A neutral Sr vacancy in cubic SrTiO3 [Pm-3m] (40-atom cell, from the pure elements) was studied in MS2 (remark: doubtful: it includes the strain energy of another functional's geometry), where its formation energy equals 9.06 eV.
chalcopyrite ZGP [No. 122] was studied in HSE06@PBE, where its calculated band gap equals 1.91 eV. In experiments on ZnGeP2 (I-42d), the band gap is 2.0 eV (single crystal, absorption edge and electroreflectance).
anti-CdCl2-type yttrium hypocarbide was studied in DFT-PBE, where its lattice constant a equals 3.599 Å, its lattice constant c equals 18.38 Å, its density equals 4.586 g/cm³, its mean distance to the nearest neighbour equals 2.475 Å and its shortest distance between two atoms equals 2.475 Å. Experiment gives it a = 3.617, c = 17.96 Å (anti-CdCl2 type).
Ge₂SSe [No. 26] was studied in HSE06@PBE, where its calculated smallest direct gap equals 1.685 eV. Experimentally, Ge2SSe (alloy, Pnma) has a smallest direct gap of 1.38 eV (polarised absorption and photoreflectance).
Within DFT-PBE, NiPdSi₂(001) [No. 11] (11.7 Å film) is found to have a work function of 4.54 eV.
Si₂GeC [No. 115] was studied in DFT (LDA), where its density of states within about 0.4 eV of the Fermi level equals 0.212 states/eV per atom.
Within DFT-PBE, GaCsS₂-mC16 [No. 15] is found to have a mean distance from S to its 2 nearest neighbours of 2.326 Å.
Within DFT-r2SCAN, neutral V_N (site 5 of 6) in Al₂GaN₃ [No. 156] (48-atom cell) (remark: doubtful) is found to have a net spin moment of the cell of 0.188 μB and a largest spin moment on one atom of 0.006 μB.
Neutral Si_C (site 2 of 8) in HfSi₇C₈ [No. 6] (32-atom cell, from the pure elements) was studied in DFT-PBEsol, where its formation energy equals 3.84 eV.
Within PBE+D3(BJ), a sheet of CrSiTe3 [R-3] (1 layer) is found to have a hole mass (harmonic mean over directions) of 0.254 m_e and a largest spin moment on one atom of 3.030 μB.
Within DFT-r2SCAN, CoMo(101) [No. 123] (17.0 Å film) is found to have a work function of 5.07 eV.
Within DFT-PBEsol, a (110) film of lanthanum aluminum germanide (LaAlGe) (about 8 Å thick, with Ga for the outermost Al) is found to have a calculated band gap of 0.00 eV.
TiHfN₂(112̄0) [No. 187] (6.1 Å film) was studied in DFT-PBEsol, where its work function equals 3.23 eV.
Within DFT-PBE, the (100) facet of vanadium(IV) oxide(R) (6.9 Å film) is found to have a mean distance to the nearest neighbour of 1.842 Å, a distance between the film's outermost nuclei of 6.542 Å and a shortest distance between two atoms of 1.788 Å.
Within LDA (VWN), the (111) surface of L12 FePd3 [Pm-3m] (6.7 Å film) (remark: doubtful: it includes the strain energy of another functional's geometry) is found to have a surface energy of 1.96 J/m².
Within DFT-PBEsol, the (100) surface of NiCu6 [C2/m] (8.3 Å film) is found to have a density of states within about 0.2 eV of the Fermi level of 0.426 states/eV per atom.